HfTi<sub>2</sub>NbSi<sub>8</sub> (No. 38), +1.5% (001) biaxial strain
functional: DFT-PBEsol
DOS within ~0.4 eV of E<sub>F</sub>: 0.347 states/eV per atom
E(ε) − E(0): 6.727 meV per atom
half-trace of the in-plane stress tensor (compression negative): 4.776 GPa

TiVSi<sub>4</sub> (No. 38)
functional: DFT-PBEsol
DOS within ~0.2 eV of E<sub>F</sub>: 0.535 states/eV per atom

BiAlPAs (No. 25)
functional: DFT-PBEsol
mean atomic volume: 27 Å³ per atom

4H-SiC (P63mc), +1.5% biaxial strain in the (0001) plane
functional: GFN1-xTB (tight binding)
E(ε) − E(0): 7.588 meV per atom
half-trace of the in-plane stress tensor (compression negative): 7.006 GPa

W<sub>3</sub>MoS<sub>3</sub>Se<sub>5</sub> (No. 156), -2.4% (0001) biaxial strain
functional: PBE+D3(BJ)
lattice strain perpendicular to the (0001) planes: 0.888 %

CdZnSe<sub>2</sub> (No. 160)
functional: DFT-PBE
ρ: 5.234 g/cm3
average nearest-neighbor distance ⟨d<sub>NN</sub>⟩: 2.534 Å
cell length a: 4.212 Å
unit-cell edge length c: 20.80 Å
average distance from the Se site to its 4 nearest neighbors: 2.589 Å

LaIrSi<sub>3</sub> (No. 107), -1.5% (110) biaxial strain
functional: MACE-MPA-0 (machine-learned potential)
lowest zone-center optical phonon frequency (negative if imaginary): 102.2 cm⁻¹

Hg<sub>3</sub>ZnS<sub>3</sub>Se (No. 6)
functional: DFT-r2SCAN
remark: doubtful: the gap is so narrow that the bands may be inverted
orientationally averaged effective hole mass (harmonic average): 0.096 mₑ

RhCo (No. 166)
functional: DFT-r2SCAN
remark: doubtful: it includes the strain energy of another functional's geometry
formation energy: 0.0 eV per atom

B2 BePd (Pm-3m)
functional: DFT-PBEsol
mean atomic volume: 11 Å³ per atom
expt.: volume = 11.13 Å³/atom (diffraction)

Al<sub>3</sub>SbAs<sub>2</sub> (No. 156)
functional: DFT-PBEsol
elastic constant C<sub>13</sub>: 34.37 GPa
elastic constant C<sub>33</sub>: 127.2 GPa
elastic constant C<sub>44</sub>: 30.43 GPa

GaAlAs<sub>2</sub> (No. 156)
functional: PBE0@PBE
calculated bandgap energy: 2.1 eV

Pb<sub>2</sub>CGe (No. 115)
functional: PW91
DOS within ~0.2 eV of E<sub>F</sub>: 0.367 states/eV per atom

Mg<sub>6</sub>S<sub>3</sub>Te<sub>2</sub>Se (No. 157)
functional: DFT-PBE
remark: without LO-TO splitting
highest Γ-point phonon frequency: 331 cm⁻¹

SiGe (No. 186), -4.5% (0001) biaxial strain
functional: PET-OMat-S (machine-learned potential)
E(ε) − E(0): 53.32 meV per atom
half-trace of the in-plane stress tensor (compression negative): -9.205 GPa

2H-aluminum monophosphide
functional: DFT-PBEsol
orientationally averaged effective hole mass (harmonic average): 0.434 mₑ

Co<sub>2</sub>Ni<sub>2</sub>AlSi<sub>7</sub> (No. 42)
functional: DFT-PBEsol
DOS within ~0.4 eV of E<sub>F</sub>: 0.266 states/eV per atom

LaBiAl<sub>2</sub>O<sub>6</sub> (No. 132), at 16 GPa
functional: HSEsol
remark: doubtful: the step to a band edge, which was taken from another method's bands, may not hold here
calculated lowest direct band-gap energy E<sub>dir</sub>: 4.527 eV

wurtzite indium mononitride (No. 186), +1% (0001) biaxial strain
functional: MACE-MPA-0 (machine-learned potential)
mean atomic volume: 16 Å³ per atom
expt.: unstrained InN (P63mc): volume = 15.39 Å³/atom (diffraction)

MgZnTe<sub>2</sub> (No. 160), [11-20] axis strained uniaxially by -0.5%
functional: vdW-DF-cx
mean atomic volume: 32 Å³ per atom

Sn<sub>3</sub>GeO<sub>8</sub> (No. 65), [010] axis strained uniaxially by -1%
functional: rigid-ion Morse (force field)
mean atomic volume: 11 Å³ per atom

Sc<sub>3</sub>Al<sub>2</sub>N<sub>5</sub> (No. 12), +1.5% (100) biaxial strain
functional: PET-OMAD-S (machine-learned potential)
E(ε) − E(0): 6.464 meV per atom
half-trace of the in-plane stress tensor (compression negative): 6.681 GPa

SnMoS<sub>2</sub>Se<sub>2</sub> (No. 187)
functional: PBE+D3(BJ)
ρ: 5.837 g/cm3
average nearest-neighbor distance ⟨d<sub>NN</sub>⟩: 2.568 Å
cell length a: 3.438 Å
unit-cell edge length c: 12.14 Å
average distance from the Sn site to its 6 nearest neighbors: 2.572 Å

W<sub>2</sub>S<sub>3</sub>Te (No. 156), [1-100] axis strained uniaxially by -2.4%
functional: PBE+D3(BJ)
remark: doubtful
conduction-band effective mass: 0.51 mₑ